Calculated properties

crystal; space group; system; experiment; theory; remark; result
orthorhombic Pt3Ir2CuAl6; Cmmm, no. 65; -; -; LAK; -; density of states within about 0.4 eV of the Fermi level 0.236 states/eV per atom
rhombohedral C3H12AlN; R3m, no. 160; -; -; r2SCAN+D3(BJ); -; mean electron mass 1.66 electron masses
OsNi12Ga3; P4/mmm; -; -; MACE-MPA-0 (machine-learned potential); -; bulk modulus 188 GPa
Ba2IrNiO6; Fm-3m; -; -; DFT-LDA; -; "density of states within about 0.2 eV of the Fermi level 0.574 states/eV per atom; spin polarisation near the Fermi level 23.35 %; largest spin moment on one atom 1.613 μB"
hexagonal ScIrAl; P-62m, no. 189; -; -; HISS; -; density of states within about 0.2 eV of the Fermi level 0.445 states/eV per atom
monoclinic In2GaAs3; C2/m, no. 12; under biaxial strain of +2% in the (001) plane; -; SevenNet-0 (machine-learned potential); doubtful: this method may have relaxed the cell to another structure than the given one; "energy relative to the unstrained cell 3.937 meV/atom; mean in-plane stress, positive in tension 1.316 GPa"
1T-TaS2; P-3m1; -; -; HSE06+D3(BJ); -; "density of states within about 0.2 eV of the Fermi level 0.389 states/eV per atom; mean Fermi velocity 6.737 10⁵ m/s"
MgPbZn4Te6; P3m1; -; -; evGW@r2SCAN; -; calculated band gap 1.50 eV
triclinic C9H5N; P-1, no. 2; -; volume 11.57 Å³/atom (173 K, diffraction); r2SCAN+rVV10; -; volume 10.7 Å³ per atom
orthorhombic MgZn5O6; C222, no. 21; under biaxial strain of -1.6% in the (010) plane; -; GGA-PBEsol; -; calculated smallest direct gap 0.984 eV
cubic La2TiScSe6; Fm-3m, no. 225; P = 1 GPa; -; MS2; -; density of states within about 0.2 eV of the Fermi level 0.429 states/eV per atom
ilmenite-type ZnSnO3; R-3, no. 148; -; band gap 3.7 eV (powder, optical absorption); HSE; -; calculated smallest direct gap 3.447 eV
tetragonal Mn2SnAl; P4/mmm, no. 123; -; -; r²SCAN; doubtful: it relaxed to a cell whose proportions differ from the given one's by over 8%; net moment 1.68 μB per atom
Zr2TiS4Se2; P3m1; +2% uniaxial strain along [11-20]; -; HSE06+D3; -; "calculated smallest direct gap 0.717 eV; energy relative to the unstrained cell 3.257 meV/atom; uniaxial stress, positive in tension 2.341 GPa"
Rb2TiClBr5; I4mm; -; -; GGA-PBEsol; doubtful; hole mass (harmonic mean over directions) 1.036 m_e
cubic NbS2; Pa-3, no. 205; -; NbS2 (phase not stated): Debye temperature 265 K; rVV10; -; "transverse speed of sound in a polycrystal 2.750 km/s; elastic Debye temperature 343.6 K"
monoclinic C5H4N2Se2; P21/m, no. 11; under biaxial strain of +2% in the (010) plane; -; r2SCAN+D3(BJ); -; calculated band gap 0.00 eV
cubic PuRh3; Pm-3m, no. 221; -; -; r2SCAN-L; doubtful; density of states within about 0.2 eV of the Fermi level 2.847 states/eV per atom
triclinic C4H5N3O2; P1, no. 1; -; -; r2SCAN+D3(BJ); -; mean electron mass 2.65 electron masses
cubic Rh7Al; Fm-3m, no. 225; under biaxial strain of -0.75% in the (001) plane; -; r²SCAN; -; "density of states within about 0.2 eV of the Fermi level 0.935 states/eV per atom; energy relative to the unstrained cell 2.131 meV/atom; mean in-plane stress, positive in tension -3.154 GPa"
rhombohedral Ba2NiAl; R3m, no. 160; -; -; GGA-PBEsol; -; energy of formation -0.13 eV per atom
monoclinic ordered Cs0.25Rb0.25K0.5Cl; P2/m, no. 10; -; -; AM05; -; mean electron mass 0.45 electron masses
trigonal BaBe2CdB2O6F2; P-3, no. 147; -; -; GGA-PBEsol; -; volume 10.7 Å³ per atom
rhombohedral NiCdF6; R-3, no. 148; -1% uniaxial strain parallel to [0001]; -; HSE; -; mean electron mass 2.91 electron masses